According to DFT-PBEsol, B2 ScCu has an elastic constant C44 of 53.88 GPa, a VRH Poisson's ratio of 0.306, a longitudinal wave velocity of the polycrystalline aggregate of 5.420 km/s, a transverse elastic wave velocity in the polycrystal of 2.866 km/s and a Debye temperature (elastic) of 375.3 K.
According to PET-OMAD-S (machine-learned potential), CaPt₅ intermetallic [P6/mmm] has a cell volume per atom of 17.8 Å^3/atom.
At the PET-OMAD-S (machine-learned potential) level, L12 AuPd₃ [Pm3̄m] shows a VRH shear modulus G of 39.98 GPa, a Young's modulus (Voigt–Reuss–Hill average) of 111.4 GPa, a frequency of the highest optical mode at Γ in the computed cell of 209.1 cm-1, a mixing energy relative to Pd and Au in the Fm3̄m structure of -50.94 meV/atom, a VRH Poisson's ratio of 0.393 and a longitudinal wave velocity of the polycrystalline aggregate of 3.996 km/s.
According to PET-OMAD-S (machine-learned potential), ScGaN2 [R-3m] has a mean κ_lat (T = 300 K) of 10.98 W/(m K), a lattice thermal conductivity κ⊥ (normal to c) at room temperature of 11.58 W/(m K), a c-axis phonon thermal conductivity κph at room temperature of 9.765 W/(m K) and an isotopically pure lattice thermal conductivity κ_pure at room temperature, averaged over x, y and z of 11.04 W/(m K).
At the PET-OMat-S (machine-learned potential) level, the lithium beryllium arsenide LiBeAs [P4/nmm] shows a heat of formation of -0.49 eV per atom.
At the RPBE level, the cadmium zinc sulfide CdZnS₂ [P4̄m2] ((001) in-plane biaxial strain of +1.2%) shows a strain energy per atom of 1.247 meV/atom and an avg. in-plane stress (+ = tension) of 0.730 GPa.
At the DFT (LDA) level, B₄P₃N [P4̄3m] shows a theoretical band gap of 0.59 eV.
According to DFT-HSE06, NiSi₃P₄ [I4̄2m] ((001) in-plane biaxial strain of +2%) has a theoretical smallest valence-to-conduction band gap at the same k-point of 0.935 eV.
According to vdW-DF, hexagonal ZnS (uniaxial [0001] strain of -2%) has a direction-averaged hole mass mh (harmonic mean) of 0.421 m₀, a strain energy per atom of 2.227 meV/atom and an applied uniaxial stress (σ > 0 for tension) of -1.760 GPa. In experiments on unstrained ZnS (P63mc), the hole mass is 0.49 m_e (in the basal plane, top).
According to DFT (LDA), the cadmium magnesium nitride CdMg₂N₂ [P3̄m1] has a theoretical band gap of 0.50 eV.
According to DFT-PBE, ZnIn2 [Fm-3m] has a cell volume per atom of 25.0 Å^3/atom.
According to r2SCAN+D3(BJ), rocksalt LiH (under 10 GPa pressure) has a cell volume per atom of 6.4 Å^3/atom. Experimentally, LiH (Fm-3m) at ambient pressure has a volume of 8.16 Å³/atom (diffraction).
At the DFT-r2SCAN level, the ruthenium tungsten nitride RuWN [P4/nmm] shows a heat of formation of -0.07 eV per atom.
At the DFT-PBE level, C [Fd-3m] (+1.6% uniaxial strain along [001]) shows a theoretical band gap of 3.90 eV. Experiment gives unstrained C (diamond, Fd-3m) a band gap of 5.4 eV (298 K).
At the DFT-PBE level, the beryllium mercury zinc telluride BeHgZnTe₃ [P3m1] shows a heat of formation of -0.28 eV per atom.
According to DFT-r2SCAN, hexagonal ReB2 [P63/mmc] has a DOS within ~0.2 eV of EF of 0.202 states/eV per atom.
At the DFT-PBEsol level, the lutetium titanium hydride LuTiH₄ [P4/mmm] shows a longitudinal wave velocity of the polycrystalline aggregate of 5.173 km/s, a transverse elastic wave velocity in the polycrystal of 2.833 km/s and a Debye temperature (elastic) of 461.4 K.
At the GW (G₀W₀@PBEsol) level, ScGa2AlN4 [P-4m2] shows a theoretical band gap of 3.44 eV.
At the DFT-PBE level, the lead aluminum carbide PbAl₂C₂ [P3̄m1] shows a DOS within ~0.2 eV of EF of 0.237 states/eV per atom.
At the DFT-PBE level, MoIr intermetallic [P3̄m1] shows a heat of formation of -0.07 eV per atom.
According to HSE06@PBE, double perovskite InNaCs₂F₆ has a theoretical band gap of 7.84 eV.
At the MEAM (force field) level, Cu3Au-type Cu₃Pt (uniaxial [001] strain of -1.2%) shows a cell volume per atom of 12.7 Å^3/atom.
According to DFT-PBEsol, ZnCdSeTe [P3m1] has a heat of formation of -0.42 eV per atom.
According to DFT-HSE06, MgZn2O3 [I4/mmm] (-1.5% uniaxial strain along [001]) has a theoretical smallest valence-to-conduction band gap at the same k-point of 4.494 eV. When MgZn2O3 (alloy, P63mc) is measured, the band gap is 3.99 eV (film, optical transmission).